Within r²SCAN+D4, trigonal Cs3Sb2Cl9 (space group P321) is found to have a cell volume per atom of 33.0 Å³ per atom. In experiments on Cs3Sb2Cl9 (P321), the volume is 33.68 Å³/atom (diffraction). Within optB86b-vdW, shandite-type Co3Sn2S2 is found to have a cell volume per atom of 15.4 Å³ per atom. In experiments on it, the volume is 15.54 Å³/atom (diffraction). Within LAK, orthorhombic Al2W3O12 is found to have a cell volume per atom of 15.4 Å³ per atom. Within DFT-LDA, LiBa4Ga5Se12 (space group P-421c) is found to have a cell volume per atom of 26.1 Å³ per atom. In experiments on it, the volume is 27.35 Å³/atom (93 K, diffraction).